Simulation summary

Q: What does LDA give for an atomically thin sheet of CrGeTe$_{3}$?
A: The electron affinity χ is 4.90 eV.

Task: estimate the PBEsol result for B2AlSb3 (I-4m2).
Answer: C$_{33}$ 146.5 GPa, C$_{44}$ 57.18 GPa, Voigt-Reuss-Hill Poisson ratio ν$_{VRH}$ 0.240, empirically estimated Vickers hardness 7.747 GPa, speed of sound (longitudinal, polycrystalline) 5.296 km s⁻¹ and transverse acoustic velocity v$_{T}$ in polycrystalline form 3.095 km s⁻¹

Q: What does HSE06 give for BeSc2P2S (P-6m2)?
A: The calculated band gap is 1.17 eV.

Task: estimate the PBE0 result for Br$_{2}$Cl$_{3}$F$_{3}$ (Cm, No. 8).
Answer: calculated direct gap E$_{g}$,dir 3.753 eV

Q: What does PET-MAD-S 1.6 (machine-learned potential) give for an atomically thin sheet of TiSiTe (on the lattice of ZrSiTe)?
A: The frequency of the lowest Γ-point optical mode (negative values denote imaginary frequencies) is 63.91 cm^-1.

Task: estimate the HSE06 result for K2Se (Fm-3m) (on the lattice of K2Te).
Answer: calculated band gap 2.40 eV

Q: What does LDA+U give for MnPS$_{3}$ (C2/m, No. 12)?
A: The largest atomic spin magnetic moment is 4.272 μ_B.
In the lab, it shows an ordered moment of 4.43 μB (monoclinic layered, antiferromagnetic, for Mn, neutron powder diffraction).

Task: estimate the PET-OMAD-S (machine-learned potential) result for HfZrCN (R3m, No. 160) (-0.75% biaxial strain in the (0001) plane).
Answer: strain energy 1.958 meV atom⁻¹ and average in-plane stress (tensile positive) -3.472 GPa